DFT results

- rhombohedral Zn3Mg2Te5 [R3m, No. 160], (010) surface, 6.6 Å thick layer: PBE+U theoretical band gap Eg 2.1 eV
- rhombohedral MoSeTe [R3m, No. 160]: optB88-vdW theoretical band gap Eg 0.6 eV
- orthorhombic SnRh2 [Pnma, No. 62]: DFT (r2SCAN) theoretical band gap Eg 0.0 eV
- PtPdSe4 [P21/c], (010) surface, 11.8 Å film: HSE06@PBE theoretical band gap Eg 0.7 eV
- rhombohedral ZnSiCS [R3m, No. 160], (11-20) surface, 6.6 Å thick layer: DFT (PBEsol) theoretical band gap Eg 1.1 eV
- In3GaP4 [P-43m]: GW (G₀W₀@PBE) theoretical band gap Eg 1.4 eV [measured: In0.75Ga0.25P (P63mc): band gap 1.6 eV (nanostructure, 10 K, photoluminescence assigned to band-to-band emission)]
- rhombohedral BiSb [R3m, No. 160], (11-20) surface, 13.3 Å thick layer: DFT (PBEsol) theoretical band gap Eg 0.2 eV
- tetragonal IrWO4 [P-421m, No. 113], (100) surface, 6.9 Å thick layer: DFT (PBEsol) theoretical band gap Eg 0.0 eV
- TiSi, thin (010)-oriented layer, thickness of about 9 Å, with substitution of the outermost Si by C: DFT (PBE) theoretical band gap Eg 0.0 eV
- tetragonal GaNaTe2 [I4/mcm, No. 140]: GW (G₀W₀@PBE) (remark: doubtful) theoretical band gap Eg 0.8 eV
- monoclinic NbYO4 [P2/c, No. 13], (010) surface, 10.8 Å thick layer: hybrid DFT (HSE06) theoretical band gap Eg 4.7 eV [measured: bulk NbYO4 (monoclinic fergusonite, C2/c): band gap 4.55 eV (powder, UV-vis diffuse reflectance)]
- monoclinic Ge3Si [C2/m, No. 12]: HSE06@PBE theoretical band gap Eg 0.9 eV